{"compound": "rhombohedral lanthanum rhodium fluoride LaRhF₆", "space_group": "R3̄, #148", "method": "r2SCAN", "remark": "doubtful: it relaxed to a cell whose proportions differ from the given one's by over 8%", "calculated Eg [eV]": 2.62}
{"compound": "monoclinic Ag₂HgGeSe₃Te", "space_group": "Cm, #8", "system": "at p = 2 GPa", "method": "PBEsol", "calculated Eg [eV]": 0.00}
{"compound": "monoclinic Ba₅AsP₇", "space_group": "Cm, #8", "method": "HSE06", "calculated Eg [eV]": 1.40}
{"compound": "tetragonal Ga₅NAs₄", "space_group": "I4̄, #82", "method": "HISS", "calculated Eg [eV]": 1.78}
{"compound": "Cd2SeTe", "space_group": "I-42d", "method": "HSE06", "calculated Eg [eV]": 1.43}
{"compound": "monoclinic Cu₂Al₂SeSTe₂", "space_group": "C2, #5", "method": "HSE06", "calculated Eg [eV]": 1.87}
{"compound": "monoclinic Ca₄P₂IBr", "space_group": "P2/m, #10", "method": "MN15-L", "calculated Eg [eV]": 1.95}
{"compound": "trigonal barium indium phosphide BaInP", "space_group": "P3m1, #156", "method": "HSE06", "calculated Eg [eV]": 0.80}
{"compound": "hexagonal intermetallic Pd₂Au₃In₃", "space_group": "P6̄2m, #189", "method": "HSE06", "calculated Eg [eV]": 0.00}
{"compound": "triclinic Ge₄RuP₄", "space_group": "P1, #1", "system": "+1.5% (001) biaxial strain", "method": "DD-r2SCANH", "calculated Eg [eV]": 1.60}
{"compound": "cubic intermetallic Au₇Ga", "space_group": "Fm3̄m, #225", "method": "HSE06", "calculated Eg [eV]": 0.00}
{"compound": "Zr₂InN MAX phase", "system": "uniaxial ε_[0001] = +1.5%, ε⊥ = 0", "method": "HSE06", "calculated Eg [eV]": 0.00}
{"compound": "cubic intermetallic TaMnIrAl", "space_group": "F4̄3m, #216", "system": "+0.75% uniaxial strain parallel to [111]", "method": "HSE06", "calculated Eg [eV]": 0.93}
{"compound": "cubic ordered Ga₀.₂₅Al₀.₇₅N", "space_group": "P4̄3m, #215", "experiment": "Ga0.25Al0.75N (alloy, P63mc): band gap = 5.2 eV (film, doped, 295 K, photoluminescence)", "method": "WC", "calculated Eg [eV]": 3.35}
{"compound": "orthorhombic RbAgH₂Cl₄", "space_group": "I222, #23", "method": "PBEsol+D3", "calculated Eg [eV]": 3.19}
{"compound": "Co4Al3Sn", "space_group": "P4/mmm", "method": "HSE06", "calculated Eg [eV]": 0.00}
{"compound": "cubic intermetallic CuAl", "space_group": "Pm3̄m, #221", "system": "+1.6% (001) biaxial strain", "experiment": "unstrained CuAl (C2/m): band gap = 0 eV (metallic, no gap)", "method": "HSE06", "calculated Eg [eV]": 0.00}
{"compound": "MgGa4O7", "space_group": "C2/c", "method": "HSE06", "calculated Eg [eV]": 4.51}
{"compound": "orthorhombic B₄AlSb₃As₂", "space_group": "Imm2, #44", "method": "LAK", "calculated Eg [eV]": 0.00}
{"compound": "trigonal europium manganese arsenide EuMn₂As₂", "space_group": "P3̄m1, #164", "method": "r2SCAN+SOC", "remark": "not the ground state", "calculated Eg [eV]": 0.00}
{"compound": "tetragonal intermetallic TaRh₃Zn₂", "space_group": "P4/mmm, #123", "method": "HSE06", "calculated Eg [eV]": 0.00}
{"compound": "In7Sn2", "space_group": "P-31m", "system": "+0.8% biaxial strain in the (11-20) plane", "method": "OFR2", "calculated Eg [eV]": 0.00}
{"compound": "orthorhombic hafnium tantalum niobium carbide HfTaNbC₃", "space_group": "Imm2, #44", "system": "-0.5% uniaxial strain parallel to [100]", "method": "r2SCAN+D3(BJ)", "calculated Eg [eV]": 0.00}
{"compound": "wurtzite ZnTe", "space_group": "P63mc", "system": "+1.5% uniaxial strain along [11-20]", "experiment": "ZnTe (P63mc): band gap = 2.3 eV (nanostructure, micro-photoluminescence of single nanowires at room temperature)", "method": "r2SCAN0", "calculated Eg [eV]": 3.16}